{"compound": "kesterite-type ZnCu2GeSe4", "method": "PBEsol", "calculated band gap [eV]": 0.0, "lab value": "band gap 1.38 eV (powder, diffuse reflectance)"}
{"compound": "LuBiO2", "space_group": "#166", "system": "+1.5% strain applied along the [0001] axis", "method": "HSE06", "calculated band gap [eV]": 0.0}
{"compound": "WMoIrCu", "space_group": "#25", "system": "at 5 gigapascals", "method": "r2SCAN", "longest distance from Ir to its first shell of neighbours [Å]": 2.823, "change in volume [%]": -1.656}
{"compound": "Ni3HgAlGa", "space_group": "Pmmm", "system": "-0.5% biaxial strain in the (001) plane", "method": "MACE-MPA-0 (machine-learned potential)", "energy relative to the unstrained cell [meV/atom]": 0.240, "mean in-plane stress, positive in tension [GPa]": -0.579}
{"compound": "A15 V3Ir", "space_group": "Pm-3n", "method": "MS2", "remark": "doubtful", "density of states within about 0.2 eV of the Fermi level [states/eV per atom]": 0.599}
{"compound": "IrCuAl2", "space_group": "#67", "system": "-1.6% strain applied along the [010] axis", "method": "HSE06", "volume [Å³ per atom]": 13}
{"compound": "LiAcFeH6", "space_group": "#156", "method": "B3LYP", "calculated smallest direct gap [eV]": 3.129}
{"compound": "C16H6S6", "space_group": "#15", "system": "at 3 gigapascals", "method": "r2SCAN+D3(BJ)", "lowest optical phonon at the zone centre (negative if imaginary) [cm⁻¹]": 42.88}
{"compound": "MgO", "space_group": "#160", "system": "in the unit cell of ZnO", "method": "HSE06", "calculated band gap [eV]": 5.3, "lab value": "unstrained MgO (phase not stated): band gap 7.8 eV (bulk value, approximate)"}
{"compound": "TbRu2GeC", "space_group": "Cmcm", "method": "PBEsol", "density of states within about 0.2 eV of the Fermi level [states/eV per atom]": 1.909, "spin polarisation near the Fermi level [%]": -73.44, "largest spin moment on one atom [μB]": 5.875}
{"compound": "rutile SnO2", "space_group": "P42/mnm", "method": "r2SCAN", "bulk modulus [GPa]": 208, "lab value": "bulk modulus 205 GPa"}
{"compound": "Sr4Se3", "space_group": "#166", "method": "r2SCAN", "bulk modulus [GPa]": 34}
{"compound": "UCo2P2", "space_group": "#129", "method": "PBEsol", "elastic constant C44 [GPa]": 105.7, "largest spin moment on one atom [μB]": 1.311, "Poisson's ratio (Hill average)": 0.311, "longitudinal speed of sound in a polycrystal [km/s]": 5.714, "transverse speed of sound in a polycrystal [km/s]": 2.992, "elastic Debye temperature [K]": 420.1}
{"compound": "Al6BP7", "space_group": "R3m", "method": "r2SCAN", "hole mass (harmonic mean over directions) [m_e]": 0.387}
{"compound": "TiMoGe", "space_group": "#62", "system": "+2% strain applied along the [010] axis", "method": "rev-vdW-DF2", "density of states within about 0.4 eV of the Fermi level [states/eV per atom]": 0.561}
{"compound": "V10Ru", "space_group": "#12", "method": "HSE06", "density of states within about 0.4 eV of the Fermi level [states/eV per atom]": 0.878}
{"compound": "CrIr7", "space_group": "#225", "method": "HSE06", "lowest optical phonon at the zone centre (negative if imaginary) [cm⁻¹]": 115.1}
{"compound": "chalcopyrite CuBS2", "system": "(100)-plane biaxial strain: +1.6%", "method": "LDA", "calculated smallest direct gap [eV]": 1.705, "lab value": "unstrained CuBS2 (I-42d): band gap 3.61 eV (powder, UV-Vis diffuse reflectance)"}
{"compound": "ordered SrS0.5Te0.5", "space_group": "#129", "method": "PET-OMAD-S (machine-learned potential)", "volume [Å³ per atom]": 35}
{"compound": "PbMnWO6", "space_group": "P312", "method": "vdW-DF-C09", "remark": "doubtful", "mean electron mass [electron masses]": 1.74}
{"compound": "Mg2ZnAl", "space_group": "#194", "method": "HSE06", "remark": "doubtful: it includes the strain energy of another functional's geometry", "energy of formation [eV per atom]": 0.0}
{"compound": "SrZn2O3", "space_group": "#71", "method": "LDA", "hole mass (harmonic mean over directions) [m_e]": 1.005}
{"compound": "AgAuAl2S4", "space_group": "#17", "system": "in the unit cell of AgAuGa2S4", "method": "r2SCAN", "mean electron mass [electron masses]": 0.22}
{"compound": "VCo2Ga", "space_group": "#123", "system": "P4/mmm chemical order, 67% hetero-pairs", "method": "BEEF-vdW", "density of states within about 0.4 eV of the Fermi level [states/eV per atom]": 0.888, "spin polarisation near the Fermi level [%]": 52.28, "largest spin moment on one atom [μB]": 0.761}